Formula  Symmetry  Case  measured  Functional  Remark  Result
MgZnTe2  R3m  Ga substituting for Zn (site 1 of 2), 1 in 8  -  vdW-DF2  doubtful: the moment doesn't fit the electron count, so bands are partly filled on this k-mesh  calculated widest band gap in the vicinity of the Fermi level 0.701 eV; calculated energy gap between occupied and unoccupied states 0.000 eV
Fe$_{3}$Si  Fm-3m, no. 225  (110) facet, 4.0 Å thin film  -  DFT (LDA)  -  magnetic moment 1.82 μB per atom
Cs2TiCl4Br2  Imm2  (110) surface, 18.0 Å film  -  revTPSS  -  calculated minimum vertical band gap 1.926 eV
AuTe₂I  Pmma, No. 51  -  volume = 30.24 Å³/atom (diffraction)  PET-OMat-S (machine-learned potential)  -  atomic volume 32.2 A^3/atom
Cd$_{3}$SSe$_{2}$  Imm2, no. 44  (100) facet, 8.6 Å thin film  -  HSE06@PBE  -  calculated minimum vertical band gap 2.263 eV
wurtzite CdTe  P63mc  (10-10) surface, 16.2 Å film  CdTe (cubic, F-43m): electron affinity = 4.28 eV  PW91  -  conduction band minimum below the vacuum level 4.11 eV
fcc Ca  Fm-3m  (110) surface, 13.5 Å film  -  DFT-PBE  -  D(E) averaged from about 0.2 eV below to about 0.2 eV above E$_{F}$ 1.394 states/eV per atom
CdZn4SSe4  Imm2  (100) surface, 8.0 Å film  -  DFT-PBEsol  -  γ$_{surf}$ 0.40 J/m^2
La$_{3}$Y$_{3}$Nb$_{2}$O$_{14}$  C2, no. 5  -  -  MACE-MPA-0 (machine-learned potential)  doubtful: the cell and its end members may not have kept one structure  La$_{3}$NbO$_{7}$–Y$_{3}$NbO$_{7}$ mixing energy (Cmcm endmembers as reference) 4.875 meV atom⁻¹
IrAl$_{3}$  P6$_{3}$/mmc, no. 194  zinc on the aluminum site (Zn$_\text{Al}$) (3-fold site), 16.7% Zn substitution  -  DFT-PBE  -  unit-cell edge length a 4.298 angstrom; unit-cell edge length c 7.800 angstrom; average of the 3 shortest interatomic distances from the doping site 2.481 angstrom; ΔV$_{atom}$/V$_{atom}$ 0.001 %
MgV2O6  C2/m  (110) surface, 6.4 Å film  -  DFT (LDA)  -  ⟨d$_{NN}$⟩ 1.724 angstrom; film thickness measured between the outermost atomic centers 5.325 angstrom; shortest interatomic contact 1.625 angstrom
TiNbSi4  F222  (110) surface, 6.2 Å film  -  DFT-r2SCAN  -  D(E) averaged from about 0.2 eV below to about 0.2 eV above E$_{F}$ 0.548 states/eV per atom
Al$_{3}$Ag  Pm-3m, no. 221  (111) facet, 9.4 Å thin film  -  RPBE  doubtful: it includes the strain energy of another functional's geometry  γ$_{surf}$ 0.51 J/m^2
PdNi  R-3m, no. 166  -  -  vdW-DF2  -  D(E) averaged from about 0.2 eV below to about 0.2 eV above E$_{F}$ 1.478 states/eV per atom; Fermi-surface average of v$_{F}$ 2.953 10⁵ m/s; electron spin polarization in an energy window around E$_{F}$ -79.01 %; highest spin magnetic moment among all atomic sites 0.780 μ_B
Cd$_{4}$S$_{3}$Se  R-3m, no. 166  bromine on the sulfur site (Br$_\text{S}$) (site 2 of 2), 1 out of 12  -  DFT-PBE  -  D(E) averaged from about 0.4 eV below to about 0.4 eV above E$_{F}$ 0.059 states/eV per atom
MgCdTe$_{2}$  R3m, no. 160  (11-20) facet, 4.6 Å thin film  -  DFT-PBEsol  -  conduction band minimum below the vacuum level 3.27 eV